Simulation summary

Within DFT (r2SCAN), Zn2HgSeTe2 (space group I-4m2) is found to have a minimum optical phonon frequency ω_min at the Γ point (imaginary modes negative) of 28.12 cm^-1.

Within SCAN, ZrSi5C3Ge3 (space group Pm) is found to have a density of states N(E) averaged over approximately E_F ± 0.4 eV of 0.278 states/eV per atom.

tetragonal NaBiF₂Cl₂ (space group P4mm) was studied in PBE0, where its calculated electronic band gap equals 4.58 eV.

orthorhombic disilicon dinitride oxide (Si₂N₂O) (space group Cmc2₁) was studied in DFT (LDA) (remark: without LO-TO splitting), where its top zone-centre optical mode equals 1077 cm^-1.

Tl2MoO6 (space group P-31m) (on the lattice of In2MoO6) was studied in DFT-PBEsol, where its calculated electronic band gap equals 1.32 eV.

Within DFT-PBEsol, tetragonal Sr₂MnCoO₆ (space group P4/mmm) (-3% strain applied along the [110] axis) is found to have a calculated electronic band gap of 0.00 eV.

Within AM05, vacancy-ordered double perovskite rubidium hexachlorotellurate(IV) is found to have a V/N of 32.3 Å3/atom. Experiment gives it a volume of 29.66 Å³/atom (diffraction).

orthorhombic Na₂CoGeO₄ (space group Pmn2₁) (-2% biaxial strain parallel to (100)) was studied in DFT-PBEsol, where its maximum local spin moment equals 2.484 μ_B, its total energy per atom referenced to zero strain equals 5.256 meV/atom and its average in-plane stress (tensile positive) equals -2.984 GPa. Experimentally, unstrained Na2CoGeO4 (phase not stated) has an ordered moment of 3 μB (for Co, 1.2 K).

zinc-blende beryllium monoxide was studied in DFT-PBE, where its orientationally averaged electronic relative permittivity ε_r,∞ equals 3.106. When BeO (P63mc) is measured, the electronic permittivity is 2.93 (infrared Lorentz oscillator parameter).

Within PET-OMat-S (machine-learned potential), rhombohedral sodium indate (NaInO₂) (space group R3̄m) (remark: doubtful: the cell is unstable against strain in DFT) is found to have an elastic constant C11 of 139.5 GPa, an elastic constant C12 of 47.66 GPa, an elastic constant C13 of 32.57 GPa, an elastic constant C33 of 230.5 GPa and an elastic constant C44 of -10.22 GPa.

Within GW (G0W0@PBE), tetragonal ordered Hf₀.₂₅Zr₀.₇₅O₂ (space group P4̄2m) is found to have a calculated electronic band gap of 5.70 eV.

cubic CsSnBr3 (space group Pm-3m) (+2.4% biaxial strain in the (001) plane) was studied in DFT-PBEsol (remark: doubtful), where its total energy per atom referenced to zero strain equals 7.157 meV/atom.